First-principles data

KNa2SbSe3S [Cm] | PET-MAD-S 1.6 (machine-learned potential) | ΔEf: -0.97 eV per atom
LiGaSTe [Cc] | PET-OMAD-S+D3(BJ) (machine-learned potential) | ΔEf: -0.82 eV per atom
monoclinic ZnY2F8 [C2/m, monoclinic] | r2SCAN | ΔEf: -3.93 eV per atom
orthorhombic In2STe2 [Imm2, orthorhombic] | HSE06 | calculated bandgap: 1.91 eV
tetragonal In2GaP2Sb [I-4m2, tetragonal] | PBEsol | volume: 26.2 Å³/atom
rhombohedral ScTaC2 [R3m, rhombohedral] | LDA | near-Fermi-level density of states (DOS, window half-width ≈ 0.2 eV): 0.345 states/eV per atom | average vF: 2.287 10⁵ m/s
monoclinic Hf2GeS4Se2 [Cm, monoclinic] | DD-r2SCANH+SOC | calculated direct band gap: 1.396 eV
orthorhombic SrCaIr4Ge4 [Cmmm, orthorhombic] | r2SCAN+SOC | near-Fermi-level density of states (DOS, window half-width ≈ 0.2 eV): 0.258 states/eV per atom
hexagonal InAuO2 [P6_3/mmc, hexagonal] | r2SCAN | volume: 14.7 Å³/atom
orthorhombic N [C222_1, orthorhombic], at 1 gigapascals | DD-RSH-CAM | calculated direct band gap: 14.95 eV; vs observed: N2 (Pa-3): optical gap = 8.5 eV (film, 6 K, VUV absorption)
cubic BaSrMgMoO6 [F-43m, cubic] | PBEsol | volume: 12.6 Å³/atom
cubic La6Al2O [Fm-3m, cubic] | PBEsol | volume: 27.1 Å³/atom
rhombohedral Cd4ZnSTe4 [R3m, rhombohedral], -1.5% biaxial strain in (11-20), no Poisson relaxation | HSE06 | mean nearest-neighbour (NN) spacing: 2.671 Å | shortest Zn–X distance (X in the first shell): 2.633 Å | largest Zn–ligand distance in the first coordination shell: 2.689 Å
HfTiS4 [P-3m1] | LDA | calculated direct band gap: 0.366 eV
BaTeI [Immm] | PET-MAD-S 1.6 (machine-learned potential) | ΔEf: -1.86 eV per atom
tetragonal Ca4GeSe5 [I4, tetragonal] | PBEsol | θD from elastic constants: 316.6 K
Mg2PdO4 [Cmmm] | PBEsol | transverse acoustic velocity vT in polycrystalline form: 3.893 km s⁻¹ | θD from elastic constants: 579.8 K
monoclinic W3Ge5As [C2, monoclinic], fixed Ta3Ge5As cell | HISS | calculated bandgap: 0.00 eV
Ba2CdIn2O6 [C2/m] | r2SCAN+D3(BJ)-ATM | frequency of the lowest Γ-point optical mode (negative values denote imaginary frequencies): -113.7 cm^-1 | orientationally averaged electronic relative permittivity εr,∞: 4.492 | mean long-wavelength refractive index: 2.119
tetragonal HfV2N [P4/nmm, tetragonal] | r2SCAN+D3(BJ) | near-Fermi-level density of states (DOS, window half-width ≈ 0.2 eV): 0.822 states/eV per atom
rhombohedral Y2CrN [R-3m, rhombohedral] | MS-B86bl | ΔEf: -0.47 eV per atom
orthorhombic MgHg4STe4 [Imm2, orthorhombic], -1% uniaxial deformation along [001] | HISS | volume: 32.0 Å³/atom
Heusler NbRu2Al | PBEsol+DMFT | long-time d-shell moment in the paramagnet (maximum over sites): 0.054 Bohr magnetons | maximum instantaneous local moment of a d shell: 1.650 Bohr magnetons
rhombohedral In7PAs6 [R3m, rhombohedral] | rev-vdW-DF2 (remark: doubtful: it includes the strain energy of another functional's geometry) | ΔEf: -0.18 eV per atom
GaAlN2 [P4/mmm], -1% biaxial strain in the (100) plane | rMS-RPBEl | volume: 8.9 Å³/atom
rhombohedral Cd2Hg2Zn3Te7 [R3m, rhombohedral] | SOGGA | volume: 31.2 Å³/atom
orthorhombic Mg2CdNi3Zn2 [Immm, orthorhombic], fixed Mg2CdPd3Zn2 cell | SevenNet-0 (machine-learned potential) | frequency of the lowest Γ-point optical mode (negative values denote imaginary frequencies): 43.66 cm^-1
Cu2ZnSnS4 [I-4], -1.5% uniaxial strain along [001] | PBEsol | strain energy per atom: 0.712 meV/atom | longitudinal stress in uniaxial tension (+) or compression (−): -0.772 GPa
monoclinic WNbS2TeSe [Pm, monoclinic] | HISS+SOC (remark: doubtful: it includes the strain energy of another functional's geometry) | mixing enthalpy with respect to R3m WNbS2Se2 and R3m WNbS2Te2: -7.547 meV/atom
Ag2Cu2TiTe4 [I-42m] | MS-PBEl | hole eff. mass (directional harmonic avg.): 0.565 m_e
Hf3TaBi2P2 [P3m1] | r2SCAN | ΔEf: -0.73 eV per atom
orthorhombic Ga3In2P4Sb [Imm2, orthorhombic] | PBEsol | frequency of the lowest Γ-point optical mode (negative values denote imaginary frequencies): 33.27 cm^-1